{"compound": "VSe", "space_group": "P6₃/mmc", "system": "-1% uniaxial strain along [0001]", "method": "r²SCAN-L", "remark": "not the ground state", "magnetic moment per atom [μB per atom]": 1.40}
{"compound": "ScTiNO₂", "space_group": "I2₁2₁2₁", "method": "r²SCAN", "formation energy per atom [eV atom⁻¹]": -2.85}
{"compound": "TaPt₂", "space_group": "Cmcm", "method": "HSE", "volume [Å^3/atom]": 16.0, "experiment": "volume = 15.90 Å³/atom (diffraction)"}
{"compound": "Li₃TaS₄", "space_group": "P4̄3m", "method": "PET-OMat-S (machine-learned potential)", "bulk modulus K [GPa]": 11}
{"compound": "Cu₂ZnSiSe₂Te₂", "space_group": "Fmm2", "method": "HSE", "calculated band gap [eV]": 0.94}
{"compound": "Na2TeO4", "space_group": "I4/mmm", "method": "AFQMC", "cohesive energy of the solid [eV atom⁻¹]": 3.679}
{"compound": "Au2ZnSiS4", "space_group": "I-42m", "method": "HSE", "calculated band gap [eV]": 1.46}
{"compound": "Pd", "space_group": "Fm-3m", "method": "GGA-PBEsol", "ρ(300 K) [micro-ohm cm]": 8.0, "experiment": "resistivity = 10.8 μΩ cm (293 K)"}
{"compound": "Ir4Sb3AsSe4", "space_group": "R3", "method": "N12", "conduction-band effective mass [m_e]": 0.34}
{"compound": "Pt₃Ge", "space_group": "Pm3̄m", "system": "on the lattice of Ni3Ge", "method": "r²SCAN", "frequency of the lowest Γ-point optical mode (negative values denote imaginary frequencies) [cm^-1]": 180.3}
{"compound": "Cs₂HgSiSe₄", "space_group": "I4̄2m", "method": "r²SCAN+SOC", "hole effective mass (harmonic mean over directions) [m_e]": 0.790}
{"compound": "Zr2TaC2", "space_group": "C2/c", "system": "on the lattice of Ti2TaC2", "method": "r²SCAN", "mean nearest-neighbour distance [angstrom]": 2.117, "average Zr-site bond length (4 nearest neighbors) [angstrom]": 2.216}
{"compound": "Pb₅SnS₅Te", "space_group": "P3m1", "method": "optB88-vdW", "calculated minimum direct band gap [eV]": 0.872}
{"compound": "Al₃As₂Sb", "space_group": "I4̄m2", "system": "+1.5% biaxial strain in the (110) plane", "method": "DD-PBE0", "calculated minimum direct band gap [eV]": 1.516}
{"compound": "CuZnScSe₃", "space_group": "Cm", "method": "r²SCAN", "remark": "without LO-TO splitting", "highest Γ-point phonon frequency [cm^-1]": 293}
{"compound": "In₆PAs₅", "space_group": "P4̄m2", "method": "DFT-LDA", "remark": "doubtful: it includes the strain energy of another functional's geometry", "formation energy per atom [eV atom⁻¹]": -0.20}